Y3Mg2Pd3 in Cmcm, (130) surface by DFT-r2SCAN -> surface energy σ 1.07 J/m²
10H-SZn(11-20) surface by DFT-r2SCAN -> surface energy σ 0.54 J/m²
B6HfO18Sr6Zn in #148 by DFT-r2SCAN -> net spin moment 0.00 μ_B/atom
S4Y3 in #176 by DFT-r2SCAN -> elongation of the equilibrium crystal habit 1.03, flatness of the equilibrium crystal shape 1, surface area fraction of the dominant form on the equilibrium crystal shape 35 %, surface energy weighted by Wulff facet area fractions 0.65 J/m², nanoparticle formation energy (size 5 nm) -2.137 eV/atom, equilibrium morphology sphericity 0.95
1T-CrTe2 in P-3m1 by rev-vdW-DF2 -> enthalpy of formation -0.17 eV/atom
GeSb3Se6(01-12) surface in #146 by DFT-r2SCAN -> surface energy σ 0.14 J/m²
Ag3Li4 in #71 by DFT-r2SCAN -> enthalpy of formation -0.15 eV/atom
Ba2GeSe4 in P21/m by r2SCAN+rVV10 -> incompressibility 31 GPa
Ga2MnS4 in #82, start: HSE06 by G₀W₀@HSE06 -> Eg (G0W0/HSE06) 4.20 eV, smallest direct QP gap between same-spin bands from one-shot GW on HSE06 4.20 eV, CBM exchange splitting (G0W0, HSE06 starting point) 0.00 eV, VBM exchange splitting ΔEex (G₀W₀/HSE06) 0.00 eV; vs lab value: band gap = 3.75 eV (single crystal, along c, spectroscopic ellipsometry)
Sc2GeSe in R-3m by DFT-r2SCAN -> enthalpy of formation -1.42 eV/atom
La2MgO6Ru in #148, point defect Cl_i by DFT-r2SCAN (remark: may include the filling of a band) -> Cl binding energy (one added atom) -3.26 eV
CHf2Sn MAX phase by DFT-r2SCAN -> enthalpy of formation -0.84 eV/atom
CdCu2GeS2Se2 in #5, point defect Fe_Ge by r2SCAN, against HSE06's band edges -> acceptor transition level relative to the valence band maximum 0.07 eV, depth ΔE of the deepest defect level from the closer of Ec and Ev 0.07 eV
Ge3Hf3Ti2 in #193 by DFT-r2SCAN -> elongation of the equilibrium crystal habit 1, flatness of the equilibrium crystal shape 1, surface area fraction of the dominant form on the equilibrium crystal shape 42 %, surface energy weighted by Wulff facet area fractions 2.037 J/m², nanoparticle formation energy (size 5 nm) -0.529 eV/atom, equilibrium morphology sphericity 0.95
Ga2Se3 in #169 by DFT-r2SCAN -> average volume per atom 25.4 A^3/atom; vs lab value: Ga2Se3 (Cc): volume = 24.56 Å³/atom (diffraction)
As2MnPd7(118) surface in #139 by DFT-r2SCAN -> workfunction 4.85 eV
B6Nb2V in #191 by DFT-r2SCAN -> incompressibility 295 GPa
Li2O7Si3 in #57 by DFT-r2SCAN -> enthalpy of formation -2.88 eV/atom
LiInSi2O6 in C2/c, gap: HSE06, wavelength: 589, thickness: 500 by r2SCAN with independent particles and HSE06's gap, where absorption reaches 1 per μm (remark: by direct transitions alone, 0.23 eV above the indirect gap) -> E(α = 1 μm⁻¹) 5.91 eV
Mo2O9Zn3 in #11, point defect O_i by r2SCAN, against HSE06's band edges -> acceptor transition level relative to the valence band maximum 2.17 eV, depth ΔE of the deepest defect level from the closer of Ec and Ev 2.24 eV
δ-WN in P-6m2, (0001) surface by RPBE -> DFT (RPBE) adsorption energy for H* -0.407 eV
PbPtS in #198 by DFT-r2SCAN -> average volume per atom 20.5 A^3/atom
Ag4O5Te(110) surface in #15 by DFT-r2SCAN -> surface energy σ 0.68 J/m²
BeTe4Zn3(102) surface in #121 by r2SCAN+rVV10 -> E_vac − E_VBM 5.45 eV
NiO2Zn in #166, temperature: 300 by r2SCAN+U (remark: without scattering by spins) -> lattice thermal conductivity along the most conductive direction at 300 K (BTE, r2SCAN+U) 12.15 W m⁻¹ K⁻¹, κl,avg (300 K, isotopically pure, BTE, r²SCAN+U) 12.37 W m⁻¹ K⁻¹, r2SCAN+U phonon thermal conductivity in the a direction at 300 K from Boltzmann transport theory 12.09 W m⁻¹ K⁻¹, lattice thermal conductivity along the b axis at 300 K (BTE, r2SCAN+U) 12.09 W m⁻¹ K⁻¹, phonon thermal conductivity in the c direction at 300 K from the BTE with r2SCAN+U force constants 12.15 W m⁻¹ K⁻¹
InMg2N(0001) surface in #194 by DFT-r2SCAN (remark: on the Mg side of (0001), nearest to Mg) -> Ea(H2(g) dissociative adsorption, r2SCAN) 0.917 eV, r²SCAN co-adsorption energy of adjacent H2 fragments -0.77 eV, r²SCAN transition state energy for dissociative chemisorption of H2 0.92 eV
C4OsSc3 in #71 by DFT-r2SCAN -> elongation of the equilibrium crystal habit 1.06, flatness of the equilibrium crystal shape 1.21, surface area fraction of the dominant form on the equilibrium crystal shape 76 %, surface energy weighted by Wulff facet area fractions 1.791 J/m², nanoparticle formation energy (size 5 nm) -0.378 eV/atom, equilibrium morphology sphericity 0.89
Cr3FeMn2O8 in #166, element: Cr by PBEsol+U+V -> mean Hubbard parameter U from linear-response calculations 6.39 eV, linear-response inter-site V averaged over the ligands 0.99 eV, d character of the VBM (PBEsol+U+V) 25 %
O4SrTe in #60, neutral point defect V_O by PBE0 -> change in total cell magnetization due to one vacancy 0.00 μB
Ca2Ge2O7Zn in #113 by DFT-r2SCAN -> high-frequency relative permittivity 3.13, min ω_opt(Γ) -71 cm^-1, highest zone-centre phonon wavenumber with the longitudinal-optical (LO) correction 868 cm^-1
Ba24Sr7PrO32 in R3m by r2SCAN0 -> enthalpy of formation -2.76 eV/atom
SSb2Se2 in #166 by a fit to the RPA's screening (on r2SCAN's bands) -> screening wavenumber 1.21 Å⁻¹